| Compound | Symmetry | Case | Functional | Remark | Result | experiment |
|---|---|---|---|---|---|---|
| monoclinic BiSb$_3$Te$_6$ | Pm | [010] axis strained uniaxially by -3% | PBE+D3(BJ) | - | atomic volume 31.7 Å3/atom | - |
| orthorhombic LaOS | Cmce | [100] axis strained uniaxially by +0.75% | PBEsol | - | atomic volume 18.9 Å3/atom | unstrained LaOS (Cmce): volume 19.43 Å³/atom (diffraction) |
| tetragonal As$_2$MgO$_6$ | P4$_2$/mnm | - | PBE | - | calculated lowest direct bandgap 0.738 eV | - |
| trigonal Al$_2$FeO$_6$Sc | P$\bar{3}$m1 | - | PBE | not the ground state | largest local magnetic moment (spin contribution) 3.915 μB | - |
| cubic STO | Pm$\bar{3}$m | [110] axis strained uniaxially by +1.6% | rigid-ion Morse (force field) | - | E$_{strain}$ 2.364 meV per atom; longitudinal stress in uniaxial tension (+) or compression (−) 3.885 GPa | - |
| fluorite-type lutetium dihydride | - | - | PBEsol+SOC | - | DOS near E$_F$ (about ±0.2 eV) 0.194 states/eV per atom; mean Fermi speed 7.131 10⁵ m/s | - |
| hexagonal La$_2$N$_2$S$_2$Ti | P$\bar{6}$m2 | - | PET-MAD-S 1.6 (machine-learned potential) | - | G$_H$ 28.66 GPa; polycrystalline Young's modulus (Hill) 78.76 GPa; elastic tensor component C$_{11}$ 159.2 GPa; elastic tensor component C$_{12}$ 105.1 GPa; elastic tensor component C$_{13}$ 26.65 GPa; elastic tensor component C$_{33}$ 308.2 GPa | - |
| orthorhombic Cd$_3$HgSTe$_3$ | Pmm2 | - | Stillinger-Weber (force field) | - | K$_0$ 48 GPa | - |
| cubic perovskite barium zirconate | - | - | PBE | - | atomic volume 15.1 Å3/atom | volume 14.73 Å³/atom (diffraction) |
| molybdenum trisulfide (MoS$_3$) | - | free-standing 2D crystal, biaxial strain ε$_∥$ = +1% | HSE06 | - | IP 6.62 eV | - |
| PbRuO3 | Pm-3m | at 7.5 GPa | HSE06 | - | calculated E$_{gap}$ 0.00 eV | - |
| tetragonal EuNb$_2$O$_6$ | P4/mmm | [001] axis strained uniaxially by +1% | PBEsol | doubtful | DOS near E$_F$ (about ±0.2 eV) 0.552 states/eV per atom; spin polarisation in the vicinity of the Fermi level 80.26 % | - |
| tetragonal MgO$_2$Sn | P4mm | - | PBE+D3(BJ) | - | calculated E$_{gap}$ 1.46 eV | - |
| trigonal C$_6$Si$_5$Zr | P3m1 | - | r²SCAN | - | hole effective mass m$_h$* harmonically averaged over directions 0.838 m₀ | - |
| tetragonal LaNbO$_8$Si$_2$ | I$\bar{4}$m2 | +0.8% (100) biaxial strain | PBE | - | calculated E$_{gap}$ 2.23 eV | - |
| hexagonal Al$_2$CuNi | P$\bar{6}$m2 | - | EAM (force field) | doubtful: it relaxed to a cell whose proportions differ from the given one's by over 8%; without LO-TO splitting | top zone-centre optical mode 295 cm-1 | - |
| trigonal Mo$_2$SSe$_2$Te | P3m1 | ε = -2.25% along [0001], all other strain components zero | PBE+D3(BJ) | - | E$_{strain}$ 2.861 meV per atom; longitudinal stress in uniaxial tension (+) or compression (−) -1.898 GPa | - |
| orthorhombic Cd$_2$F$_6$Hg | Immm | -2% (100) biaxial strain | LDA | - | longest Cd bond length in the first coordination shell 2.327 angstrom; ε$_{zz}$ (z normal to the (100) plane) 2.695 % | - |
| hexagonal sodium selenide (Na$_2$Se) | P6$_3$/mmc | at the lattice parameters of Na$_2$S | WC | - | calculated E$_{gap}$ 1.48 eV | - |
| rhombohedral Al$_3$InO$_6$ | R$\bar{3}$ | - | PBEsol | - | static dielectric constant 9.4 | - |
| monoclinic FeNbSe$_4$ | P2/m | under 2 GPa | rev-vdW-DF2 | - | DOS near E$_F$ (about ±0.2 eV) 0.563 states/eV per atom; spin polarisation in the vicinity of the Fermi level -37.73 %; largest local magnetic moment (spin contribution) 0.747 μB | - |
| 8H-zinc sulphide | - | -1.6% (0001) biaxial strain | PBE | - | hole effective mass m$_h$* harmonically averaged over directions 0.424 m₀; E$_{strain}$ 5.341 meV per atom; direction-averaged in-plane stress σ$_{ip}$ (positive for tension) -2.478 GPa | unstrained ZnS (phase not stated): hole mass 0.58 m_e (300 K, zincblende and wurtzite not distinguished) |
| cubic LAO | Pm$\bar{3}$m | - | r²SCAN | - | calculated lowest direct bandgap 4.136 eV | LaAlO3 (perovskite, R-3c): band gap 5.6 eV |
| hexagonal strontium digallide (SrGa$_2$) | P6/mmm | ε = +1.6% along [1$\bar{1}$00], all other strain components zero | PET-OMAD-S (machine-learned potential) | - | E$_{strain}$ 1.803 meV per atom; longitudinal stress in uniaxial tension (+) or compression (−) 1.413 GPa | - |